Simulation summary

When delafossite CuScO2 (space group R-3m) is calculated with HSE06, the calculated min. direct gap is 3.684 eV, the modulus of rigidity (Hill average) is 50.34 GPa, the Young's modulus (Voigt–Reuss–Hill average) is 135.5 GPa, the elastic stiffness c11 is 227.7 GPa, the elastic stiffness c12 is 70.67 GPa and the elastic stiffness c13 is 97.00 GPa. In the lab, CuScO2 (R-3m) shows an optical gap of 3.88 eV (3-layer polytype, powder, UV-vis absorption spectra).
We ran DD-r2SCANH on C2H6Br5SeTa (space group No. 36) (-0.8% biaxial strain in the (100) plane) and found that its calculated min. direct gap is 3.953 eV.
When MgZnGeSiAs4 (space group No. 82) (+1.2% uniaxial strain along [110]) is calculated with HSE06, the calculated min. direct gap is 1.664 eV, the elastic strain energy is 0.907 meV/atom and the stress along the uniaxial loading direction (positive for tension) is 1.083 GPa.
When MgPb3S2Se2 (space group No. 166) is calculated with HSE06, the calculated min. direct gap is 1.096 eV and the hole conductivity effective mass (directional harmonic mean) is 0.205 mₑ.
We ran HSE06 on InAl5B2N8 (space group No. 156) and found that its calculated min. direct gap is 2.197 eV.
When Mg2ZnBN3 (space group No. 194) (-0.75% biaxial strain in the (0001) plane) is calculated with DD-PBE0, the calculated min. direct gap is 2.457 eV.
When SnGeSTe (space group No. 6) (+3% uniaxial strain along [010], other dimensions held) is calculated with TPSS, the calculated min. direct gap is 0.741 eV.
We ran B3PW91 on In2Al4As5Sb (space group No. 156) (at 8 GPa) and found that its calculated min. direct gap is 1.962 eV.
When NaAuI6 (space group No. 2) is calculated with HSE06, the calculated min. direct gap is 1.575 eV, the modulus of rigidity (Hill average) is 2.62 GPa, the Young's modulus (Voigt–Reuss–Hill average) is 6.64 GPa, the ν_VRH is 0.267, the polycrystalline longitudinal elastic wave velocity vl is 1.392 km s⁻¹ and the isotropic aggregate VS is 0.785 km s⁻¹.
We ran GGA-PBEsol on silica (space group No. 182) (-0.8% uniaxial strain along [11-20]) and found that its calculated min. direct gap is 5.583 eV. As measured, unstrained SiO2 (P42/mnm) has an optical gap of 8.75 eV (single crystal, 290 K, optical absorption threshold).
When ordered In0.5Ga0.5As (space group No. 156) is calculated with revPBE0, the calculated min. direct gap is 1.027 eV. Experiment gives In0.5Ga0.5As (alloy, F-43m) a band gap of 0.81 eV.
When selenium trioxide (space group No. 63) is calculated with LDA, the calculated min. direct gap is 2.210 eV.